DFT results

Q: What does DFT-r2SCAN give for neutral arsenic on the zinc site in AsCaHZn (R-3m, no. 166) (56-atom supercell)?
A: The net spin moment of the cell is 1 μB and the largest spin moment on one atom is 0.142 μB.

Task: estimate the BEEF-vdW result for a neutral Fe-on-Cl antisite (1-fold site) in FeCl4 (Cmmm) (30-atom cell, Cl-rich) (remark: doubtful: it includes the strain energy of another functional's geometry).
Answer: defect formation energy 1.95 eV

Task: estimate the rVV10 result for SSe3Zr2 (Pmn21, no. 31).
Answer: lowest optical phonon at the zone centre (negative if imaginary) 19.32 cm⁻¹

Q: What does MACE-MPA-0 (machine-learned potential) give for Ge3SiC (Cm)?
A: The elastic Debye temperature is 353.9 K.

Q: What does DFT-HSE06 give for Br substituting for S (site 2 of 3) in Cu3AsS4 (Pmn21) (1 in 16) (remark: doubtful: it includes the strain energy of another functional's geometry)?
A: The substitution energy is 0.90 eV.

Q: What does DFT-r2SCAN give for substitutional selenium on the sulfur site in chalcopyrite BCuS2 (1-in-16 replacement)?
A: The substitution energy is 0.67 eV.

Q: What does mBEEF give for a neutral indium-site vacancy (site 3 of 3) in AuIn3Pd4 (P4/mmm, no. 123) (32-atom supercell, elemental reference states) (remark: doubtful: it includes the strain energy of another functional's geometry)?
A: The defect formation energy is 1.23 eV.

Q: What does DFT-HSE06 give for Co2Mn (Cmcm, no. 63)?
A: The density of states within about 0.2 eV of the Fermi level is 0.655 states/eV per atom.

Task: estimate the PBEsol+DMFT result for Fe2NbP2Zr (Pmn21, no. 31).
Answer: largest lasting moment of a d shell in the paramagnet 0.223 μB, largest instantaneous moment of a d shell 1.713 μB and mass enhancement of the quasiparticles 1.300

Task: estimate the SOGGA result for HfMoN3Zr (P63mc, no. 186).
Answer: density of states within about 0.4 eV of the Fermi level 0.463 states/eV per atom

Q: What does DSH give for Ti substituting for Sn in HfSnS4 (C2/m) (1 in 6)?
A: The calculated widest gap near the Fermi level is 1.401 eV and the calculated gap between filled and empty levels is 1.401 eV.

Q: What does DFT-r2SCAN give for In substituting for Al in gamma′-Ni3Al (Pm-3m) (11.1% In)?
A: The density of states within about 0.4 eV of the Fermi level is 0.637 states/eV per atom, the spin polarisation near the Fermi level is -49.87 %, the net spin moment of the cell is 7.755 μB and the largest spin moment on one atom is 0.353 μB.

Task: estimate the HISS result for a 2D sheet of BrCa2FeO3 (P4/nmm, no. 129) (1L nanosheet) (remark: not the ground state).
Answer: net moment 0.71 μB/atom

Q: What does DFT-HSE06 give for the (001) surface of YWN3 (C2/c) (11.6 Å film)?
A: The ionization energy is 6.23 eV.

Q: What does rev-vdW-DF2 give for Cl2H4MnO2 (C2/m, no. 12) (remark: not the ground state)?
A: The volume is 12.7 Å³/atom.
Experiment gives Cl2H4MnO2 (C2/m) a volume of 13.22 Å³/atom (diffraction).

Task: estimate the DFT-r2SCAN result for the (11-20) surface of RaSb2O6 (P-31m) (8.0 Å film).
Answer: surface energy 1.14 J/m2

Q: What does DFT-PBEsol give for the (100) InPd2U2 surface (P4/mbm, no. 127) (11.2 Å slab)?
A: The density of states within about 0.2 eV of the Fermi level is 2.818 states/eV per atom, the spin polarisation near the Fermi level is 73.17 % and the largest spin moment on one atom is 2.580 μB.

Task: estimate the PBEsol+SOC result for the (111) surface of RhNi3 (Pm-3m) (4.1 Å film).
Answer: work function 5.18 eV

Task: estimate the DFT-PBEsol result for a neutral rhodium-site vacancy in Cr2NRh (P-6m2, no. 187) (36-atom supercell).
Answer: density of states within about 0.4 eV of the Fermi level 0.949 states/eV per atom

Q: What does MVS give for As substituting for O (site 3 of 4) in CaGa4O7 (C2/c) (1 in 14)?
A: The net spin moment of the cell is 0.999 μB and the largest spin moment on one atom is 0.387 μB.

Q: What does DFT-HSE06 give for the (100) Ca2Cu3O5 surface (Cmmm, no. 65) (7.7 Å slab) (remark: doubtful: it includes the strain energy of another functional's geometry)?
A: The surface energy is 0.96 J/m2.

Task: estimate the DD-RSH-CAM result for substitutional tin on the indium site (site 4 of 8) in In4SSe2Te (Pm, no. 6) (1-in-16 replacement).
Answer: calculated widest gap near the Fermi level 0.250 eV and calculated gap between filled and empty levels 0.000 eV

Q: What does DFT-r2SCAN give for As3PSc8Te3 (R-3m, no. 166)?
A: The density of states within about 0.4 eV of the Fermi level is 0.540 states/eV per atom.

Q: What does rVV10 give for substitutional titanium on the bismuth site (6-fold site) in Bi2ClISe2 (P3m1, no. 156) (1-in-8 replacement)?
A: The net spin moment of the cell is 1 μB and the largest spin moment on one atom is 0.854 μB.

Task: estimate the DFT-r2SCAN result for a thin film exposing the (100) face of FeScSi (thickness ≈ 10 Å, indices referred to the ordered cell, Mn substituted for the outermost Fe) (remark: doubtful: the cell isn't fully relaxed).
Answer: density of states within about 0.2 eV of the Fermi level 0.472 states/eV per atom, spin polarisation near the Fermi level -3.38 % and largest spin moment on one atom 3.699 μB

Q: What does SevenNet-0 (machine-learned potential) give for Ba5Sr2 (R-3m, no. 166) (remark: without LO-TO splitting)?
A: The top optical phonon is 89 cm-1.

Q: What does PBEsol+D3(BJ) give for substitutional magnesium on the copper site in CaCuO2 (P4/mmm, no. 123) (x_Mg = 12.5%)?
A: The density of states within about 0.4 eV of the Fermi level is 0.165 states/eV per atom.

Q: What does B3PW91 give for F8SrY2 (P4/mmm, no. 123)?
A: The calculated widest gap near the Fermi level is 9.312 eV and the calculated gap between filled and empty levels is 9.312 eV.

Q: What does DFT-HSE06 give for the (010) surface of Au5Cu (Cmmm) (12.2 Å film) (remark: doubtful: it includes the strain energy of another functional's geometry)?
A: The surface energy is 0.88 J/m2.

Q: What does PET-OMat-S (machine-learned potential) give for Ag2Ca2Ge2La (R-3m, no. 166)?
A: The energy of formation is -0.50 eV/atom.

Q: What does DFT-PBEsol give for Ru5Ir (P-62m)?
A: The lowest optical phonon at the zone centre (negative if imaginary) is 165.0 cm⁻¹.

Task: estimate the DFT-PBEsol result for NbMo6 (R-3m).
Answer: calculated band gap 0.00 eV